First-principles data

At the DFT (PBEsol) level, Fe3NiSb4 (P2/m) (remark: doubtful) shows a density of 8.855 g/cm³, a mean distance to the nearest neighbour of 2.552 Å, a lattice constant a of 5.052 Å, a lattice constant b of 3.896 Å, a lattice constant c of 6.796 Å and a β of the conventional cell of 90.04 °.
At the DFT (LDA) level, MgGeZn2O4 (P3m1) shows a volume of 12.2 Å³ per atom.
According to WC, B2 YZn (Pm-3m) (remark: doubtful: the average over energy may be far from the value at the Fermi level itself, and can even change the other way) has a density of states within about 0.2 eV of the Fermi level of 1.136 states/eV per atom.
At the PBE0 level, CsCuBr3 (C2221) (-1.5% biaxial strain in the (010) plane) shows a calculated band gap of 1.21 eV. Measurements on unstrained CsCuBr3 (orthorhombic, face-sharing octahedral dimers, C2221) find a band gap of 1.8 eV (powder, 300 K, diffuse reflectance UV-Vis).
According to SevenNet-l3i5 (machine-learned potential), gray tin (Sn) has a bulk modulus of 27 GPa. When Sn (Fd-3m) is measured, the bulk modulus is 42.6 GPa (α (diamond cubic)).
At the DFT (PBEsol) level, FeCo4 intermetallic (C2/m) (+1% uniaxial strain along [100]) shows a longest distance from Fe to its first shell of neighbours of 2.498 Å and a mean transverse strain of -0.255 %.
At the PBE+D3(BJ) level, rutile SnO2 (P42/mnm) (remark: without LO-TO splitting) shows a highest zone-center phonon of 712 cm⁻¹. Measurements on it find a highest zone-centre phonon of 779.5 cm⁻¹ (rutile, powder, 80 K, Raman spectroscopy).
According to DFT (LDA), CdP4 (P41212) has an electron effective mass of 0.88 electron masses.
At the DFT (PBE) level, tantalum vanadium phosphide (TaVP2) (Imm2) (remark: doubtful) shows a density of states within about 0.2 eV of the Fermi level of 0.228 states/eV per atom.
According to DFT (PBE), ZrVZn intermetallic (P-62c) has a calculated gap between filled and empty bands at the mesh's k-points, which can be wider than the band gap (0 if under 0.1 eV) of 0.00 eV.
According to PET-OMAD-S (machine-learned potential), tin lead silicide (Sn2PbSi) (R3m) (remark: without LO-TO splitting) has a highest zone-center phonon of 290 cm⁻¹.
At the DFT (PBE) level, tetrataenite (NiFe) (+1% biaxial strain in the (001) plane) shows a density of states within about 0.2 eV of the Fermi level of 0.647 states/eV per atom, a mean Fermi velocity of 4.646 10⁵ m/s, a spin polarisation near the Fermi level of -49.77 %, a largest spin moment on one atom of 2.657 μB, an energy relative to the unstrained cell of 1.722 meV/atom and a mean in-plane stress, positive in tension of 2.397 GPa. In experiments on unstrained NiFe (alloy, Fm-3m), the ordered moment is 2.6 μB (for Fe, neutron diffuse scattering).
At the DFT (PBEsol) level, BaCdF2Cl2 (R-3m) shows a volume of 23.8 Å³ per atom.
At the DFT (PBEsol) level, TaVCrC (P-3m1) (at 12 GPa) shows a calculated band gap of 0.00 eV.
According to MACE-MPA-0 (machine-learned potential), FeSi-type RuSi (P213) has a shear modulus (Hill average) of 115.6 GPa, a Young's modulus (Hill average) of 289.6 GPa, an elastic constant C11 of 300.4 GPa, an elastic constant C12 of 142.6 GPa and an elastic constant C44 of 149.4 GPa.
According to PW91, Ag3Cu3Sn2 intermetallic (R3m) has a formation energy of 0.15 eV per atom.
At the DFT (PBE) level, TaWC (P3m1) shows a density of states within about 0.2 eV of the Fermi level of 0.339 states/eV per atom and a mean Fermi velocity of 6.540 10⁵ m/s.
According to DFT (PBE), In8SeSTe6 (Cmm2) (+3% uniaxial strain along [010]) has a longest distance from Te to its first shell of neighbours of 2.861 Å and a mean transverse strain of -0.568 %.
According to MACE-MPA-0 (machine-learned potential), gallium aluminum oxide (GaAlO3) (Pmn21) (+1% biaxial strain in the (001) plane) has an energy relative to the unstrained cell of 1.577 meV/atom and a mean in-plane stress, positive in tension of 1.726 GPa.
According to PBE+D3(BJ), VMoS3Se (P3m1) has a volume of 17.6 Å³ per atom.
At the MACE-MPA-0 (machine-learned potential) level, GeTe (P63mc) (remark: doubtful: it includes the strain energy of another functional's geometry) shows a formation energy of 0.02 eV per atom. In experiments on GeTe (R3m), the formation enthalpy is -33.5 kJ/mol, or -0.174 eV/atom.
According to DFT (PBE), Te-I (+3.6% uniaxial strain along [0001]) has a lattice constant a of 4.430 Å, a lattice constant c of 6.186 Å, a density of 6.045 g/cm³, a mean distance to the nearest neighbour of 2.907 Å, a shortest distance from Te to its first shell of neighbours of 2.907 Å and a longest distance from Te to its first shell of neighbours of 2.907 Å. Experiment gives unstrained Te (metallic, P3121) a density of 6.25 g/cm³ (293 K). Experiment gives unstrained Te (selenium type, hexagonal, P3121) a = 4.457, c = 5.929 Å.
At the DFT (PBEsol) level, w-BN (P63mc) (+3% uniaxial strain along [11-20]) shows a static dielectric constant of 7.0. Experiment gives unstrained BN (cubic) a static permittivity of 7.1 (polycrystal, 298 K, hot-pressed compact of crystallites, infrared reflectivity oscillator analysis).
At the WC level, InAlAsSb (R3m) shows a formation energy of -0.20 eV per atom.
At the PET-OMAD-S (machine-learned potential) level, lanthanum yttrium oxide (La4Y2O9) (C2/m) (remark: doubtful: it relaxed to a cell whose proportions differ from the given one's by over 8%) shows a volume of 15.3 Å³ per atom.
At the CHGNet 0.3.0 (machine-learned potential) level, a sheet of WSSe (+1.6% biaxial strain in its plane) shows a lowest optical phonon at the zone centre (negative if imaginary) of 156.4 cm⁻¹.
At the MACE-MPA-0 (machine-learned potential) level, L12 La3In (-2% biaxial strain in the (110) plane) shows a volume of 31.8 Å³ per atom. In the lab, unstrained La3In (Pm-3m) shows a volume of 32.88 Å³/atom (diffraction).
According to DFT (r2SCAN), lead iron niobium oxide (Pb2FeNbO6) (P4/mmm) (-1.6% biaxial strain in the (001) plane) has a density of states within about 0.2 eV of the Fermi level of 0.144 states/eV per atom, a spin polarisation near the Fermi level of -68.63 %, a largest spin moment on one atom of 4.001 μB, an energy relative to the unstrained cell of 7.019 meV/atom and a mean in-plane stress, positive in tension of -5.348 GPa. In the lab, unstrained PbFe0.5Nb0.5O3 (alloy, rhombohedral perovskite, R3) shows an ordered moment of 0.8 μB (polycrystal, for Fe, 77 K, neutron diffraction).
At the DFT (PBE) level, Rh3Cu3Al2 intermetallic (R-3m) (at 8 GPa) shows a lattice constant a of 4.203 Å, a lattice constant c of 20.39 Å, a density of 8.834 g/cm³, a mean distance to the nearest neighbour of 2.516 Å, a shortest distance from Rh to its first shell of neighbours of 2.458 Å and a longest distance from Rh to its first shell of neighbours of 3.071 Å.
According to DFT (PBEsol), Zn2HfSnO6 (R3) (+0.5% uniaxial strain along [11-20]) has a lattice constant a of 5.273 Å, a lattice constant c of 14.16 Å, a density of 7.633 g/cm³, a mean distance to the nearest neighbour of 2.000 Å, a shortest distance from Zn to its first shell of neighbours of 1.979 Å and a longest distance from Zn to its first shell of neighbours of 2.001 Å.
At the DFT (PBEsol) level, Zn4TeSe2S (P-42m) (remark: without LO-TO splitting) shows a highest zone-center phonon of 277 cm⁻¹.
According to GFN1-xTB (tight binding), Pb2Si6C5Ge3 (P3m1) has a volume of 16.7 Å³ per atom.